Calculated properties

Formula  Symmetry  observed  Theory  Formation enthalpy [eV/atom]
PdGa  P213  formation enthalpy = -143.2 kJ/mol (powder, direct synthesis calorimetry)  DFT-PBEsol  -0.70
NiCoSe₂  R3̄m  -  DFT-HSE06  -0.27
TaNbCo₃Ag  R3m  -  vdW-DF2  0.20
InAuSn  F-43m  -  PET-OMat-S (machine-learned potential)  -0.19